HSE06 gives La6N4SeS [C2/m] a mean atomic volume of 20.9 Å³/atom.
LDA gives Ba2CuAgGe6 [Amm2, #38] a mean atomic volume of 20.8 Å³/atom.
PBEsol predicts that ZrNiSi [Pnma, #62] has a mean atomic volume of 14.6 Å³/atom.
PBEsol predicts that vacancy-ordered double perovskite rubidium hexachlorostannate [Fm-3m, #225] has a mean atomic volume of 28.6 Å³/atom. As measured, Rb2SnCl6 (Fm-3m) has a volume of 28.94 Å³/atom (diffraction).
PBEsol predicts that ZrCoAs [F-43m, #216] (+1.2% biaxial strain in the (001) plane) has a mean atomic volume of 16.3 Å³/atom.
r2SCAN predicts that Sr3Al2As3P [C2] has a mean atomic volume of 26.4 Å³/atom.
r2SCAN predicts that NiCu4 [I4/m, #87] (-2.4% biaxial strain in the (001) plane) has a mean atomic volume of 11.0 Å³/atom.
PBEsol predicts that platinum ditelluride [P-3m1, #164] has a mean atomic volume of 24.3 Å³/atom. As measured, PtTe2 (P-3m1) has a volume of 24.43 Å³/atom (diffraction).